{"formula": "WSSe", "sg": "Cm", "case": "+1.6% biaxial strain in the (100) plane", "xc": "PBE+D3(BJ)", "cell volume per atom [Å3/atom]": 19.1}
{"formula": "AuInClBr", "sg": "Amm2", "xc": "rev-vdW-DF2", "cell volume per atom [Å3/atom]": 25.0}
{"formula": "ordered InP0.625As0.375", "sg": "Pm", "xc": "DFT-PBE", "cell volume per atom [Å3/atom]": 27.6}
{"formula": "LiCuH2", "sg": "P4/mmm", "xc": "DFT-PBEsol", "cell volume per atom [Å3/atom]": 7.7}
{"formula": "Au5As", "sg": "R32", "xc": "SevenNet-l3i5 (machine-learned potential)", "cell volume per atom [Å3/atom]": 18.5}
{"formula": "Zn3SeTe2", "sg": "P3m1", "case": "+2% biaxial strain in the (0001) plane", "xc": "Stillinger-Weber (force field)", "cell volume per atom [Å3/atom]": 27.0}
{"formula": "ordered Hf0.25Zr0.75O2", "sg": "P-4m2", "xc": "DFT-PBE", "cell volume per atom [Å3/atom]": 11.5}
{"formula": "MgCu3O4", "sg": "P-43m", "xc": "MACE-MPA-0 (machine-learned potential)", "cell volume per atom [Å3/atom]": 11.9}
{"formula": "PdNiGe2", "sg": "P21/m", "case": "+1.5% biaxial strain in the (010) plane", "xc": "PET-OMAD-S (machine-learned potential)", "cell volume per atom [Å3/atom]": 14.6}
{"formula": "TaWSi4", "sg": "C2/m", "xc": "DFT-PBE", "cell volume per atom [Å3/atom]": 14.2}
{"formula": "Sn2AlBiO6", "sg": "Fm-3m", "xc": "DFT-r2SCAN", "cell volume per atom [Å3/atom]": 12.6}
{"formula": "ordered Mg0.2Zn0.8O", "sg": "R3m", "case": "+1.5% biaxial strain in the (0001) plane", "xc": "DFT-PBE", "cell volume per atom [Å3/atom]": 12.6}
{"formula": "CoAl", "sg": "P213", "xc": "DFT-PBE", "cell volume per atom [Å3/atom]": 12.1}
{"formula": "V2Se5", "sg": "I4/mmm", "xc": "DFT-PBEsol", "cell volume per atom [Å3/atom]": 33.5}
{"formula": "TiSiC2", "sg": "R3m", "xc": "DFT (LDA)", "cell volume per atom [Å3/atom]": 11.4}
{"formula": "Mn2FeCo", "sg": "Pmm2", "case": "+2% uniaxial strain along [001]", "xc": "MACE-MPA-0 (machine-learned potential)", "cell volume per atom [Å3/atom]": 10.7}
{"formula": "ordered Ni2Si0.5Ge0.5", "sg": "P-6m2", "xc": "MACE-MPA-0 (machine-learned potential)", "cell volume per atom [Å3/atom]": 11.4}
{"formula": "Be3ZnSe4", "sg": "P3m1", "xc": "WC", "cell volume per atom [Å3/atom]": 18.2}
{"formula": "Pb3SeTe2", "sg": "P-3m1", "case": "at 3 GPa", "xc": "DFT-PBE", "cell volume per atom [Å3/atom]": 31.4}
{"formula": "IrCu5", "sg": "R-3m", "case": "at 3 GPa", "xc": "MACE-MPA-0 (machine-learned potential)", "cell volume per atom [Å3/atom]": 13.3}
{"formula": "rock-salt ScN", "sg": "Fm-3m", "xc": "DFT-r2SCAN", "cell volume per atom [Å3/atom]": 11.5, "experiment": "volume 10.94 Å³/atom (diffraction)"}
{"formula": "beta-BiI", "sg": "C2/m", "case": "+1% uniaxial strain along [100]", "xc": "PBE+D3(BJ)", "cell volume per atom [Å3/atom]": 39.8, "experiment": "unstrained BiI (C2/m): volume 39.78 Å³/atom (diffraction)"}
{"formula": "ordered In0.5Ga0.5Bi", "sg": "P-4m2", "xc": "DFT-PBEsol", "cell volume per atom [Å3/atom]": 27.4}
{"formula": "HfZr3S8", "sg": "P-4m2", "xc": "MACE-MPA-0 (machine-learned potential)", "cell volume per atom [Å3/atom]": 20.9}